Simulation summary

VFe$_2$Co (P4/mmm, tetragonal), +1.5% uniaxial strain parallel to [100]; DFT (LDA) (remark: doubtful); electronic density of states near the Fermi level (within about 0.2 eV) 1.069 states/eV per atom; average band velocity magnitude at E$_F$ 2.030 10⁵ m/s; spin polarization near E$_F$ -67.25 %; maximum local spin moment 1.679 Bohr magnetons
InBP$_2$ (R3m, rhombohedral); DFT (LDA) (remark: doubtful); electronic density of states near the Fermi level (within about 0.2 eV) 0.108 states/eV per atom
SbNbTe4 (P-6m2), at 1 GPa; PBE+D3(BJ); electronic density of states near the Fermi level (within about 0.2 eV) 0.866 states/eV per atom
PdNi3Si4 (Pm); DFT-PBE; electronic density of states near the Fermi level (within about 0.2 eV) 0.311 states/eV per atom
Pd$_2$GeBi (Cm, monoclinic), -0.5% uniaxial strain parallel to [100]; PW91; electronic density of states near the Fermi level (within about 0.2 eV) 0.352 states/eV per atom
RhPtCu$_2$ (P4/mmm, tetragonal); DFT-PBEsol; electronic density of states near the Fermi level (within about 0.2 eV) 1.392 states/eV per atom; average band velocity magnitude at E$_F$ 2.590 10⁵ m/s; spin polarization near E$_F$ -23.84 %; maximum local spin moment 0.541 Bohr magnetons; polarization-averaged intraband plasma energy 5.838 eV; ω$_p$ (basal plane) 5.787 eV
WC-type MoN; DFT-PBE; electronic density of states near the Fermi level (within about 0.2 eV) 0.558 states/eV per atom; average band velocity magnitude at E$_F$ 6.156 10⁵ m/s; Voigt–Reuss–Hill shear modulus 166.8 GPa; Young's modulus (Voigt–Reuss–Hill average) 431.4 GPa; C$_{11}$ 600.4 GPa; C$_{12}$ 178.1 GPa [experiment: MoN (P63mc): shear modulus 190 GPa (ultrasonic sound velocities)]
FeB-type HfSi (Pnma), +1.5% shear strain between [001] and [010]; DFT-PBEsol; electronic density of states near the Fermi level (within about 0.2 eV) 0.216 states/eV per atom; E(ε) − E(0) 0.987 meV atom⁻¹; shear stress τ 1.279 GPa
purple plague (AuAl$_2$), -1.5% uniaxial strain parallel to [001]; PBEsol+SOC; electronic density of states near the Fermi level (within about 0.2 eV) 0.292 states/eV per atom; average band velocity magnitude at E$_F$ 10.27 10⁵ m/s
BaSrCrBiSe$_6$ (F$\bar{4}$3m, cubic); SCAN; electronic density of states near the Fermi level (within about 0.2 eV) 0.666 states/eV per atom; spin polarization near E$_F$ 3.68 %; maximum local spin moment 2.929 Bohr magnetons
hexagonal close-packed Ni, +0.8% uniaxial strain parallel to [1$\bar{1}$00]; DFT-PBEsol; electronic density of states near the Fermi level (within about 0.2 eV) 2.017 states/eV per atom; spin polarization near E$_F$ -83.32 %; maximum local spin moment 0.644 Bohr magnetons; E(ε) − E(0) 0.589 meV atom⁻¹; uniaxial stress (tension positive) 2.193 GPa [experiment: unstrained Ni (Fm-3m): ordered moment 0.6 μB (for Ni, reduced to saturation at 0 K)]
BaN$_2$ (I4/mmm, tetragonal); DFT (r2SCAN); electronic density of states near the Fermi level (within about 0.2 eV) 0.566 states/eV per atom; average band velocity magnitude at E$_F$ 5.310 10⁵ m/s
Fe$_3$Co$_2$Pt (P2/m, monoclinic), (001) plane strained biaxially by +1.5%; DFT-PBEsol; electronic density of states near the Fermi level (within about 0.2 eV) 0.756 states/eV per atom; spin polarization near E$_F$ -53.25 %; maximum local spin moment 2.742 Bohr magnetons
ReO$_3$ (P6$_3$22, hexagonal), (0001) plane strained biaxially by -1.5%; RPBE; electronic density of states near the Fermi level (within about 0.2 eV) 0.238 states/eV per atom; E(ε) − E(0) 5.348 meV atom⁻¹; average in-plane stress (σ$_{xx}$ + σ$_{yy}$)/2 (tensile > 0) -4.374 GPa
AlW$_3$ (R$\bar{3}$m, rhombohedral); BLYP; electronic density of states near the Fermi level (within about 0.2 eV) 0.682 states/eV per atom; average band velocity magnitude at E$_F$ 4.627 10⁵ m/s
RuNiGa2 (P4/mmm), at 6 GPa; DFT (r2SCAN); electronic density of states near the Fermi level (within about 0.2 eV) 0.329 states/eV per atom; average band velocity magnitude at E$_F$ 5.840 10⁵ m/s
PdAg$_3$ (Cmmm, orthorhombic); revPBE; electronic density of states near the Fermi level (within about 0.2 eV) 0.291 states/eV per atom; average band velocity magnitude at E$_F$ 9.525 10⁵ m/s
HfMo$_2$CN$_2$ (P$\bar{3}$m1, trigonal); DFT-PBEsol; electronic density of states near the Fermi level (within about 0.2 eV) 0.500 states/eV per atom
LuLaTe$_6$, isolated sheet, both in-plane lattice constants changed by +0.75%; DFT-PBE (remark: doubtful); electronic density of states near the Fermi level (within about 0.2 eV) 0.278 states/eV per atom
Rb$_3$Y$_2$P$_3$ (R$\bar{3}$m, rhombohedral); WC; electronic density of states near the Fermi level (within about 0.2 eV) 0.496 states/eV per atom
rock-salt SiC; DFT (r2SCAN); electronic density of states near the Fermi level (within about 0.2 eV) 0.102 states/eV per atom
AgInCuSn (Pm), -3% uniaxial strain along [001], other dimensions held; DFT (LDA); electronic density of states near the Fermi level (within about 0.2 eV) 0.336 states/eV per atom
SnPt$_2$Te$_6$ (P$\bar{3}$m1, trigonal), -2.4% uniaxial strain parallel to [0001]; DFT (LDA); electronic density of states near the Fermi level (within about 0.2 eV) 0.447 states/eV per atom
Y$_3$Hf$_3$CoHg$_2$ (Amm2, orthorhombic), -2.4% uniaxial strain parallel to [010]; DFT-PBEsol; electronic density of states near the Fermi level (within about 0.2 eV) 1.283 states/eV per atom; E(ε) − E(0) 2.646 meV atom⁻¹; uniaxial stress (tension positive) -1.462 GPa
Pb2RuNbO6 (P4/mmm), on the lattice of Ba2RuNbO6; DFT-PBE; electronic density of states near the Fermi level (within about 0.2 eV) 0.286 states/eV per atom; maximum local spin moment 0.844 Bohr magnetons
AlB2-type YB2 (P6/mmm), -1% biaxial strain in the (0001) plane; DFT (r2SCAN); electronic density of states near the Fermi level (within about 0.2 eV) 0.292 states/eV per atom; average band velocity magnitude at E$_F$ 6.506 10⁵ m/s; E(ε) − E(0) 3.195 meV atom⁻¹; average in-plane stress (σ$_{xx}$ + σ$_{yy}$)/2 (tensile > 0) -4.025 GPa
La2AlNiO6 (P4/mmm), -1% biaxial strain in the (001) plane; DFT-PBEsol; electronic density of states near the Fermi level (within about 0.2 eV) 0.101 states/eV per atom; spin polarization near E$_F$ 0.73 %; E(ε) − E(0) 3.206 meV atom⁻¹; average in-plane stress (σ$_{xx}$ + σ$_{yy}$)/2 (tensile > 0) -4.513 GPa
B2 RuAl (Pm$\bar{3}$m, cubic), (001) plane strained biaxially by +2.4%; DFT-PBE; electronic density of states near the Fermi level (within about 0.2 eV) 0.835 states/eV per atom; average band velocity magnitude at E$_F$ 5.278 10⁵ m/s; E(ε) − E(0) 15.33 meV atom⁻¹; average in-plane stress (σ$_{xx}$ + σ$_{yy}$)/2 (tensile > 0) 7.286 GPa
Ti2MoRu3 (P4/mmm); RPBE; electronic density of states near the Fermi level (within about 0.2 eV) 0.633 states/eV per atom
ZrTaC2 (P4/mmm); DFT-PBE; electronic density of states near the Fermi level (within about 0.2 eV) 0.281 states/eV per atom; average band velocity magnitude at E$_F$ 7.541 10⁵ m/s; Voigt–Reuss–Hill shear modulus 205.7 GPa; Young's modulus (Voigt–Reuss–Hill average) 495.1 GPa; C$_{11}$ 531.2 GPa; C$_{12}$ 177.0 GPa
BiBa$_2$NbO$_6$ (P4/mmm, tetragonal), fixed YBa$_2$NbO$_6$ cell; DFT-PBEsol; electronic density of states near the Fermi level (within about 0.2 eV) 0.138 states/eV per atom
HfTiN$_2$ (P4/mmm, tetragonal); DFT-PBE; electronic density of states near the Fermi level (within about 0.2 eV) 0.424 states/eV per atom; average band velocity magnitude at E$_F$ 7.130 10⁵ m/s; Voigt–Reuss–Hill shear modulus 174.0 GPa; Young's modulus (Voigt–Reuss–Hill average) 429.6 GPa; C$_{11}$ 491.6 GPa; C$_{12}$ 194.0 GPa